Calculated properties

According to PET-OMAD-S (machine-learned potential), tetragonal MgHgSe$_2$ [P-4m2] has a shear modulus (Hill average) of 13.33 GPa, a Young's modulus (Hill average) of 36.58 GPa, an elastic constant C11 of 71.33 GPa, an elastic constant C12 of 32.01 GPa, an elastic constant C13 of 42.34 GPa and an elastic constant C33 of 53.21 GPa.
Experiment gives RbCl (Fm-3m) a shear modulus of 7.61 GPa (rock salt, 298 K, Hill average from single-crystal stiffnesses, ultrasonic pulse), a Young's modulus of 19.73 GPa (NaCl structure, polycrystal, 298 K, Voigt-Reuss-Hill average of single-crystal constants, from single-crystal elastic constants), a C11 of 36.24 GPa (cubic, single crystal, 300 K), a C12 of 6.1 GPa (rock salt, single crystal), a C44 of 4.65 GPa (NaCl structure, single crystal, 298 K, adiabatic, ultrasonic) and a Poisson's ratio of 0.297 (isotropic average of measured elastic constants). At the PET-OMat-S (machine-learned potential) level, rock-salt rubidium chloride [Fm-3m] shows a shear modulus (Hill average) of 7.67 GPa, a Young's modulus (Hill average) of 19.53 GPa, an elastic constant C11 of 31.66 GPa, an elastic constant C12 of 5.67 GPa, an elastic constant C44 of 5.31 GPa and a Poisson's ratio (Hill average) of 0.273.
According to SevenNet-l3i5 (machine-learned potential), trigonal LuBiGa$_2$O$_6$ [P-3m1] has a shear modulus (Hill average) of 59.01 GPa, a Young's modulus (Hill average) of 157.8 GPa, an elastic constant C11 of 218.1 GPa, an elastic constant C12 of 120.0 GPa, an elastic constant C13 of 140.3 GPa and an elastic constant C33 of 221.5 GPa.
According to EAM (force field), rhombohedral CoNi$_2$Cu$_2$ [R3m] has a shear modulus (Hill average) of 68.85 GPa, a Young's modulus (Hill average) of 178.7 GPa, an elastic constant C11 of 269.1 GPa, an elastic constant C12 of 103.1 GPa, an elastic constant C13 of 76.96 GPa and an elastic constant C33 of 275.1 GPa.
At the PET-OMAD-S (machine-learned potential) level, trigonal Ga$_2$AlBAs$_4$ [P3m1] shows a shear modulus (Hill average) of 41.92 GPa, a Young's modulus (Hill average) of 106.1 GPa, an elastic constant C11 of 127.9 GPa, an elastic constant C12 of 50.74 GPa, an elastic constant C13 of 36.51 GPa and an elastic constant C33 of 176.2 GPa.
At the DFT (r2SCAN) level, cubic Rb$_2$SbNbO$_6$ [Fm-3m] shows a shear modulus (Hill average) of 130.0 GPa, a Young's modulus (Hill average) of 314.3 GPa, an elastic constant C11 of 378.8 GPa, an elastic constant C12 of 80.94 GPa, an elastic constant C44 of 118.7 GPa and a Poisson's ratio (Hill average) of 0.209.
At the PET-OMat-S (machine-learned potential) level, orthorhombic ScHf$_2$Zr [Pmm2] shows a shear modulus (Hill average) of 53.56 GPa, a Young's modulus (Hill average) of 133.7 GPa, a Poisson's ratio (Hill average) of 0.248, a longitudinal speed of sound in a polycrystal of 4.228 km/s, a transverse speed of sound in a polycrystal of 2.448 km/s and an elastic Debye temperature of 284.9 K.
According to PET-OMat-S (machine-learned potential), MgMnTe2 [P3m1] has a shear modulus (Hill average) of 11.50 GPa, a Young's modulus (Hill average) of 31.21 GPa, an elastic constant C11 of 53.77 GPa, an elastic constant C12 of 31.61 GPa, an elastic constant C13 of 25.05 GPa and an elastic constant C33 of 56.38 GPa.
At the GFN1-xTB (tight binding) level, rhombohedral In$_4$AlP$_5$ [R3m] shows a shear modulus (Hill average) of 26.19 GPa, a Young's modulus (Hill average) of 69.58 GPa, an elastic constant C11 of 105.4 GPa, an elastic constant C12 of 51.63 GPa, an elastic constant C13 of 44.09 GPa and an elastic constant C33 of 117.6 GPa.
According to PET-OMat-S (machine-learned potential), rhombohedral PbSnS$_2$ [R-3m] has a shear modulus (Hill average) of 26.52 GPa, a Young's modulus (Hill average) of 68.42 GPa, an elastic constant C11 of 87.76 GPa, an elastic constant C12 of 30.30 GPa, an elastic constant C13 of 44.27 GPa and an elastic constant C33 of 74.80 GPa.
Experimentally, BN (cubic, F-43m) has a shear modulus of 405 GPa (polycrystal, 298 K, binderless sintered, grain size 2-12 um). Experimentally, BN (hexagonal, P63/mmc) has a Young's modulus of 33.8 GPa (ceramic, 298 K, hot-pressed, perpendicular to pressing direction). According to DFT-PBEsol, w-BN [P63mc] has a shear modulus (Hill average) of 389.2 GPa, a Young's modulus (Hill average) of 874.1 GPa, an elastic constant C11 of 951.6 GPa, an elastic constant C12 of 141.4 GPa and an elastic constant C13 of 61.26 GPa.
According to PET-MAD-S 1.6+D3(BJ) (machine-learned potential), tetragonal Cs$_2$BrI [P4/mmm] has a shear modulus (Hill average) of 9.66 GPa, a Young's modulus (Hill average) of 23.46 GPa, an elastic constant C11 of 28.36 GPa, an elastic constant C12 of 5.94 GPa, an elastic constant C13 of 6.39 GPa and an elastic constant C33 of 28.67 GPa.
Measurements on CoPt (phase not stated) find a Young's modulus of 196.13 GPa (tempered after quenching, partly ordered). At the MACE-MPA-0 (machine-learned potential) level, orthorhombic CoPt [Imm2] shows a shear modulus (Hill average) of 105.5 GPa and a Young's modulus (Hill average) of 276.0 GPa.
At the PET-OMAD-S (machine-learned potential) level, TiVC2 [P4/mmm] shows a shear modulus (Hill average) of 171.1 GPa, a Young's modulus (Hill average) of 419.1 GPa, an elastic constant C11 of 478.8 GPa, an elastic constant C12 of 176.4 GPa, an elastic constant C13 of 102.3 GPa and an elastic constant C33 of 561.9 GPa.
At the DFT-PBEsol level, tetragonal K$_2$TaNbO$_6$ [P4/mmm] shows a shear modulus (Hill average) of 124.6 GPa, a Young's modulus (Hill average) of 308.8 GPa, an energy relative to the Pmm2 structure of 0.60 meV/atom, a Poisson's ratio (Hill average) of 0.239 and a longitudinal speed of sound in a polycrystal of 7.871 km/s.
Experimentally, HfTaC2 (alloy, Fm-3m) has a Young's modulus of 549 GPa (95.7% dense). At the PET-OMAD-S (machine-learned potential) level, tetragonal HfTaC$_2$ [P4/mmm] shows a shear modulus (Hill average) of 168.0 GPa, a Young's modulus (Hill average) of 416.8 GPa, an elastic constant C11 of 476.6 GPa, an elastic constant C12 of 224.4 GPa, an elastic constant C13 of 95.38 GPa and an elastic constant C33 of 624.5 GPa.